Simulation summary

Formula  Space group  Functional  Remark  Calculated electronic band gap [eV]  experiment
GaInYb  P63mc, #186  r²SCAN  -  0.00  -
Dy2CCl2  P-3m1, #164  HSE06  4f levels left out  1.53  -
K2SnB2O6  R-3m, #166  HSE06  -  4.35  -
TiAg3CsS4  P-43m, #215  HSE06  -  2.41  -
Ti3CO  Imm2  r²SCAN  -  0.00  -
Ag2TmAsS4  P2, #3  HSE06  4f levels left out  1.28  -
CuZr  Cmcm, #63  r²SCAN  -  0.00  -
rutile-type TaO2  -  HSE06  -  0.00  TaO2 (P42/mnm): band gap 0.3 eV (film, spectroscopic ellipsometry)
AgSrLi7  P4/mmm, #123  r²SCAN  -  0.00  -
tetragonal perovskite PbCsCl3  P4/mbm, #127  HSE06  -  2.94  -
NaLi3Zn2Cl8  P21/m  DD-r2SCANH with spin-orbit coupling  -  8.21  -
MoLiCsO4  Cm, #8  DD-r2SCANH with spin-orbit coupling  -  8.38  MoLiCsO4 (F-43m): optical gap 4.2 eV (single crystal, optical absorption edge)